## ordered Sb2Se1.5Te1.5 in C2/m
SevenNet-l3i5 (machine-learned potential) results
volume: 32.0 Å³/atom

## SnPt2Se6 in C2/m
PBE+D3(BJ) results
volume: 21.5 Å³/atom

## FeNiB2 in Amm2
CHGNet 0.3.0 (machine-learned potential) results
volume: 8.0 Å³/atom

## CdCl2 in R-3m
PBE+D3(BJ) results
volume: 25.2 Å³/atom
experiment: volume = 24.94 Å³/atom (diffraction)